Relaxed structures from a DFT study of Ta on Al's site in AlP (F-43m)

They can include metastable forms, forms that only their symmetry keeps from distorting, and reference structures, such as a clean host or a free molecule. Many lattices were held, and may come from another functional.

A supercell with the defect (31 Al, 32 P and 1 Ta atoms, charge +2), relaxed in r2SCAN:
64
Lattice="0 10.945 0 -10.945 0 0 0 0 10.945" pbc="T T T"
Al -5.473 -0.001 0
Ta 0 0 0
Al -2.777 2.776 0.046
Al -5.473 5.472 0
Al -0.001 5.472 0
Al -8.169 8.168 0.046
P -9.562 1.383 1.383
P -4.117 1.368 1.369
P -6.84 4.105 1.374
P -1.369 4.116 1.369
P -9.577 6.828 1.369
P -4.106 6.839 1.374
P -6.829 9.576 1.369
P -1.384 9.561 1.383
Al -5.474 2.743 2.744
Al -8.202 5.471 2.744
Al -2.744 5.472 2.744
Al -5.473 8.201 2.744
Al -2.777 0.045 2.777
Al -0.046 2.776 2.777
Al -10.9 8.168 2.777
Al -8.169 10.898 2.777
P -6.84 1.373 4.106
P -1.369 1.368 4.117
P -9.572 4.105 4.106
P -4.106 4.105 4.106
P -6.84 6.838 4.106
P -1.375 6.839 4.106
P -9.577 9.576 4.117
P -4.106 9.57 4.106
Al -5.473 -0.001 5.473
Al -0.001 -0.001 5.473
Al -8.202 2.743 5.472
Al -2.744 2.743 5.473
Al -5.473 5.472 5.473
Al -0.001 5.472 5.473
Al -8.202 8.201 5.473
Al -2.744 8.201 5.472
P -9.577 1.368 6.829
P -4.106 1.373 6.84
P -6.84 4.105 6.839
P -1.375 4.105 6.84
P -9.572 6.839 6.84
P -4.106 6.838 6.839
P -6.84 9.57 6.84
P -1.369 9.576 6.829
Al -8.169 0.045 8.168
Al -5.473 2.743 8.202
Al -10.9 2.776 8.168
Al -8.202 5.472 8.202
Al -2.744 5.471 8.202
Al -5.473 8.201 8.202
Al -0.046 8.168 8.169
Al -2.777 10.898 8.168
P -6.829 1.368 9.577
P -1.384 1.382 9.562
P -9.577 4.116 9.577
P -4.106 4.105 9.571
P -6.84 6.839 9.571
P -1.369 6.828 9.577
P -9.562 9.561 9.562
P -4.117 9.576 9.577
Al -8.169 2.776 10.899
Al -2.777 8.167 10.9

A supercell with the defect (107 Al, 108 P and 1 Ta atoms, charge +2), relaxed in r2SCAN:
216
Lattice="0 16.4175 0 -16.4175 0 0 0 0 16.4175" pbc="T T T"
Al -10.921 0 0
Al -5.497 0 0
Al -8.209 2.741 0
Al -2.783 2.782 0.049
Al -5.479 5.479 0.005
Al 0 5.497 0
Al -13.676 8.209 0
Al -8.209 8.209 0
Al -2.741 8.209 0
Al -10.939 10.939 0.005
Al 0 10.92 0
Al -13.635 13.635 0.049
Al -8.209 13.676 0
P -15.035 1.383 1.386
P -9.572 1.37 1.37
P -4.123 1.368 1.369
P -12.311 4.106 1.375
P -6.843 4.107 1.368
P -1.369 4.122 1.369
P -15.048 6.846 1.37
P -9.577 6.84 1.369
P -4.107 6.843 1.368
P -12.311 9.574 1.368
P -6.84 9.577 1.369
P -1.37 9.571 1.37
P -15.049 12.295 1.369
P -9.575 12.31 1.368
P -4.106 12.312 1.375
P -12.295 15.049 1.369
P -6.846 15.048 1.37
P -1.378 15.039 1.378
Al -8.209 0 2.741
Al -10.934 2.737 2.737
Al -5.489 2.749 2.749
Al -13.68 5.484 2.737
Al -8.21 5.476 2.739
Al -2.749 5.489 2.749
Al -10.941 8.208 2.739
Al -5.476 8.21 2.739
Al 0 8.209 2.741
Al -13.669 10.928 2.749
Al -8.208 10.941 2.739
Al -2.737 10.934 2.737
Al -10.929 13.669 2.749
Al -5.484 13.68 2.737
Al -2.781 0.049 2.781
Al -0.049 2.782 2.783
Al -16.369 13.636 2.781
Al -13.635 16.368 2.783
P -12.311 1.375 4.106
P -6.843 1.367 4.107
P -1.369 1.368 4.123
P -15.042 4.107 4.107
P -9.577 4.105 4.105
P -4.106 4.106 4.106
P -12.312 6.84 4.105
P -6.842 6.841 4.105
P -1.368 6.843 4.107
P -15.05 9.574 4.107
P -9.576 9.576 4.105
P -4.105 9.577 4.105
P -12.312 12.311 4.106
P -6.841 12.312 4.105
P -1.375 12.312 4.105
P -15.049 15.048 4.123
P -9.575 15.05 4.107
P -4.106 15.042 4.106
Al -5.478 0.005 5.478
Al 0 0 5.497
Al -13.68 2.737 5.484
Al -8.21 2.739 5.476
Al -2.749 2.749 5.489
Al -10.943 5.475 5.474
Al -5.477 5.477 5.477
Al -0.005 5.479 5.479
Al -13.678 8.208 5.476
Al -8.209 8.209 5.475
Al -2.739 8.21 5.476
Al -16.412 10.939 5.478
Al -10.941 10.941 5.477
Al -5.475 10.943 5.475
Al -13.669 13.669 5.489
Al -8.208 13.678 5.476
Al -2.737 13.68 5.484
Al -10.939 16.412 5.479
P -15.048 1.37 6.846
P -9.577 1.369 6.84
P -4.107 1.367 6.843
P -12.312 4.105 6.841
P -6.841 4.105 6.841
P -1.368 4.107 6.843
P -15.048 6.84 6.84
P -9.577 6.841 6.841
P -4.105 6.841 6.842
P -12.312 9.576 6.841
P -6.841 9.577 6.841
P -1.369 9.577 6.84
P -15.05 12.31 6.843
P -9.576 12.312 6.842
P -4.105 12.312 6.841
P -12.311 15.05 6.843
P -6.84 15.049 6.84
P -1.37 15.048 6.846
Al -13.676 0 8.209
Al -8.209 0 8.209
Al -2.741 0 8.209
Al -10.941 2.74 8.208
Al -5.476 2.739 8.21
Al 0 2.741 8.209
Al -13.678 5.476 8.208
Al -8.209 5.475 8.209
Al -2.739 5.476 8.21
Al -10.943 8.209 8.209
Al -5.475 8.209 8.209
Al 0 8.209 8.209
Al -13.678 10.941 8.21
Al -8.209 10.943 8.209
Al -2.739 10.941 8.208
Al -10.941 13.678 8.21
Al -5.476 13.678 8.208
Al 0 13.676 8.209
P -12.311 1.368 9.574
P -6.84 1.369 9.577
P -1.37 1.37 9.572
P -15.05 4.107 9.574
P -9.576 4.105 9.576
P -4.105 4.105 9.577
P -12.312 6.841 9.576
P -6.841 6.841 9.577
P -1.369 6.84 9.577
P -15.048 9.577 9.577
P -9.577 9.577 9.577
P -4.105 9.576 9.576
P -12.312 12.312 9.577
P -6.842 12.312 9.576
P -1.368 12.31 9.575
P -15.048 15.048 9.572
P -9.577 15.049 9.577
P -4.107 15.05 9.575
Al -10.939 0.006 10.939
Al 0 0 10.921
Al -13.669 2.749 10.929
Al -8.208 2.74 10.941
Al -2.737 2.737 10.934
Al -16.412 5.479 10.939
Al -10.94 5.477 10.94
Al -5.474 5.475 10.943
Al -13.678 8.21 10.941
Al -8.209 8.209 10.943
Al -2.739 8.208 10.941
Al -10.943 10.943 10.943
Al -5.477 10.941 10.941
Al -0.005 10.939 10.939
Al -13.68 13.681 10.934
Al -8.21 13.678 10.941
Al -2.749 13.669 10.929
Al -5.479 16.412 10.939
P -15.049 1.369 12.296
P -9.574 1.368 12.311
P -4.107 1.375 12.311
P -12.311 4.106 12.311
P -6.841 4.105 12.312
P -1.375 4.106 12.311
P -15.05 6.843 12.311
P -9.576 6.841 12.312
P -4.105 6.84 12.312
P -12.312 9.577 12.312
P -6.841 9.576 12.312
P -1.368 9.574 12.311
P -15.042 12.311 12.311
P -9.577 12.312 12.312
P -4.106 12.311 12.312
P -12.311 15.043 12.311
P -6.843 15.05 12.311
P -1.369 15.049 12.295
Al -13.636 0.048 13.636
Al -16.369 2.782 13.636
Al -0.049 13.635 13.635
Al -2.783 16.368 13.635
Al -8.209 0 13.676
Al -10.929 2.749 13.669
Al -5.484 2.737 13.68
Al -13.669 5.489 13.669
Al -8.208 5.476 13.678
Al -2.737 5.484 13.68
Al -10.941 8.21 13.678
Al -5.476 8.208 13.678
Al 0 8.209 13.676
Al -13.68 10.934 13.68
Al -8.21 10.941 13.678
Al -2.749 10.928 13.669
Al -10.934 13.681 13.68
Al -5.489 13.669 13.669
P -12.296 1.369 15.049
P -6.846 1.37 15.048
P -1.386 1.383 15.035
P -15.049 4.122 15.049
P -9.574 4.107 15.05
P -4.107 4.107 15.042
P -12.311 6.843 15.05
P -6.84 6.84 15.048
P -1.37 6.846 15.048
P -15.048 9.572 15.048
P -9.577 9.577 15.048
P -12.311 12.311 15.042
P -1.369 12.295 15.049
P -15.035 15.031 15.035
P -9.572 15.048 15.048
P -4.123 15.048 15.049
P -4.107 9.574 15.05
P -6.843 12.31 15.05
Ta -16.413 0.004 16.413
Al -13.636 2.782 16.37
Al -10.939 5.479 16.412
Al -5.478 10.939 16.412
Al -2.781 13.636 16.369

A supercell with the defect (31 Al, 32 P and 1 Ta atoms, charge +2), relaxed in HSE06 with r2SCAN's correction to the forces for the k-mesh:
64
Lattice="0 10.9393 0 -10.9393 0 0 0 0 10.9393" pbc="T T T"
Al -5.469 0.001 -0.001
Ta 0 0 0
Al -2.776 2.777 0.048
Al -5.469 5.47 0
Al 0.001 5.47 -0.001
Al -8.163 8.164 0.048
P -9.559 1.38 1.381
P -4.115 1.367 1.369
P -6.837 4.102 1.373
P -1.368 4.115 1.368
P -9.572 6.824 1.368
P -4.103 6.836 1.373
P -6.825 9.571 1.368
P -1.382 9.558 1.382
Al -5.47 2.743 2.742
Al -8.197 5.469 2.742
Al -2.741 5.472 2.741
Al -5.468 8.198 2.741
Al -2.775 0.048 2.775
Al -0.048 2.777 2.775
Al -10.891 8.164 2.775
Al -8.163 10.892 2.775
P -6.837 1.372 4.103
P -1.368 1.367 4.115
P -9.567 4.102 4.103
P -4.104 4.103 4.104
P -6.836 6.835 4.104
P -1.373 6.836 4.103
P -9.572 9.571 4.115
P -4.103 9.566 4.103
Al -5.469 0 5.469
Al 0.001 0.001 5.469
Al -8.197 2.743 5.468
Al -2.742 2.743 5.47
Al -5.469 5.47 5.469
Al 0 5.47 5.469
Al -8.197 8.198 5.47
Al -2.741 8.198 5.468
P -9.572 1.367 6.825
P -4.103 1.372 6.837
P -6.836 4.103 6.836
P -1.373 4.102 6.837
P -9.567 6.836 6.837
P -4.104 6.835 6.836
P -6.837 9.566 6.837
P -1.368 9.571 6.825
Al -8.163 0.048 8.163
Al -5.468 2.743 8.197
Al -10.891 2.777 8.163
Al -8.197 5.471 8.197
Al -2.742 5.469 8.197
Al -5.47 8.198 8.197
Al -0.048 8.164 8.163
Al -2.775 10.891 8.163
P -6.825 1.367 9.572
P -1.381 1.38 9.559
P -9.572 4.114 9.572
P -4.103 4.102 9.567
P -6.837 6.836 9.567
P -1.368 6.824 9.572
P -9.559 9.559 9.559
P -4.115 9.571 9.572
Al -8.163 2.777 10.891
Al -2.775 8.164 10.891

A supercell with the defect (31 Al, 32 P and 1 Ta atoms, charge +2), relaxed in PBEsol with r2SCAN's correction to the forces for the k-mesh:
64
Lattice="0 10.9427 0 -10.9427 0 0 0 0 10.9427" pbc="T T T"
Al -5.471 0.001 -0.001
Al -2.774 2.775 0.045
Al -5.471 5.472 -0.001
Al 0.001 5.472 -0.001
Al -8.168 8.169 0.045
P -9.564 1.379 1.382
P -4.117 1.367 1.368
P -6.839 4.104 1.375
P -1.368 4.116 1.368
P -9.576 6.826 1.368
P -4.104 6.838 1.375
P -6.827 9.575 1.368
P -1.376 9.567 1.376
Al -5.471 2.742 2.742
Al -8.2 5.472 2.742
Al -2.742 5.471 2.742
Al -5.472 8.2 2.742
Al -2.773 0.045 2.773
Al -0.045 2.775 2.774
Al -10.897 8.17 2.773
Al -8.168 10.897 2.774
P -6.839 1.373 4.105
P -1.368 1.367 4.116
P -9.569 4.104 4.105
P -4.106 4.104 4.106
P -6.838 6.837 4.106
P -1.375 6.839 4.104
P -9.576 9.574 4.117
P -4.104 9.568 4.104
Al -5.471 0.001 5.471
Al 0.001 0.001 5.471
Al -8.2 2.743 5.471
Al -2.742 2.742 5.471
Al -5.471 5.472 5.471
Al 0.001 5.472 5.471
Al -8.2 8.201 5.471
Al -2.742 8.2 5.472
P -9.575 1.367 6.827
P -4.105 1.373 6.839
P -6.838 4.105 6.838
P -1.375 4.104 6.839
P -9.569 6.838 6.839
P -4.106 6.837 6.838
P -6.839 9.568 6.839
P -1.368 9.575 6.827
Al -8.168 0.045 8.168
Al -5.471 2.743 8.2
Al -10.897 2.775 8.168
Al -8.2 5.472 8.2
Al -2.742 5.472 8.2
Al -5.471 8.201 8.2
Al -0.045 8.169 8.168
Al -2.774 10.897 8.168
P -6.827 1.367 9.575
P -1.382 1.379 9.564
P -9.575 4.116 9.575
P -4.105 4.104 9.569
P -6.839 6.838 9.569
P -1.368 6.826 9.576
P -9.564 9.561 9.564
P -4.117 9.574 9.576
Ta -10.939 0.004 10.939
Al -8.168 2.775 10.897
Al -2.773 8.17 10.897
